## 1T-ZrSe2
r2SCAN+D4 results
cell volume per atom: 26.1 Å3/atom

## RbSc(SeO3)2 (P63mc)
vdW-DF2 results
cell volume per atom: 17.6 Å3/atom
lab value: volume = 16.57 Å³/atom (298 K, diffraction)

## NiWO4 (P2/c)
LAK results
cell volume per atom: 10.9 Å3/atom
lab value: volume = 10.65 Å³/atom (diffraction)

## InVO4 (Cmcm)
optB88-vdW results
cell volume per atom: 13.8 Å3/atom
lab value: volume = 13.53 Å³/atom (diffraction)

## Li2O (Fm-3m)
r2SCANh results
cell volume per atom: 7.9 Å3/atom
lab value: volume = 8.19 Å³/atom (diffraction)

## orthorhombic BeSiN2 (Pna21)
r²SCAN results
cell volume per atom: 8.3 Å3/atom
lab value: volume = 8.36 Å³/atom (diffraction)

## Gd5Si3 (P63/mcm)
GGA-PBE results
cell volume per atom: 25.6 Å3/atom
lab value: volume = 25.19 Å³/atom (diffraction)

## Cu (Fm-3m)
PBE+D3 results
cell volume per atom: 11.3 Å3/atom
lab value: volume = 11.79 Å³/atom (293 K, diffraction)

## monoclinic CuF2
AM05 results
cell volume per atom: 11.8 Å3/atom
lab value: volume = 11.57 Å³/atom (diffraction)

## SbSeI (Pnma)
r²SCAN results
cell volume per atom: 33.9 Å3/atom
lab value: volume = 31.15 Å³/atom (diffraction)

## Re2O7 (P212121)
optB86b-vdW results
cell volume per atom: 14.4 Å3/atom
lab value: volume = 14.38 Å³/atom (diffraction)

## roquesite (CuInS2)
HSE06+D3 results
cell volume per atom: 20.6 Å3/atom
lab value: volume = 21.20 Å³/atom (diffraction)

## BaMn2As2 (I4/mmm)
vdW-DF-cx results
cell volume per atom: 21.2 Å3/atom

## Hf5Sn3 (P63/mcm)
vdW-DF2 results
cell volume per atom: 23.4 Å3/atom
lab value: volume = 22.19 Å³/atom (diffraction)

## Ti2SnC MAX phase (P63/mmc)
vdW-DF2 results
cell volume per atom: 16.0 Å3/atom

## BaSnS2 (P21/c)
GGA-PBE results
cell volume per atom: 30.4 Å3/atom
lab value: volume = 28.57 Å³/atom (diffraction)

## Cd2SiO4 (Fddd)
RPBE results
cell volume per atom: 13.6 Å3/atom

## ErSi (Cmcm)
LAK results
cell volume per atom: 21.1 Å3/atom
lab value: volume = 20.49 Å³/atom (diffraction)

## cubic perovskite KNiF3
revPBE+D3 results
cell volume per atom: 13.4 Å3/atom

## yellow-phase CsPbI3
GGA-PBEsol results
cell volume per atom: 43.7 Å3/atom
lab value: volume = 47.46 Å³/atom (295 K, diffraction)

## spodumene (LiAlSi2O6)
r2SCAN0 results
cell volume per atom: 9.6 Å3/atom
lab value: volume = 9.71 Å³/atom (54 K, diffraction)

## rhombohedral S (R-3)
rVV10 results
cell volume per atom: 23.3 Å3/atom
lab value: volume = 23.56 Å³/atom (183 K, diffraction)

## NiSO4 (Cmcm)
optB88-vdW results
cell volume per atom: 10.7 Å3/atom
lab value: volume = 10.68 Å³/atom (diffraction)

## A15 Cr3Ir
PBE+D3 results
cell volume per atom: 12.3 Å3/atom
lab value: volume = 12.71 Å³/atom (diffraction)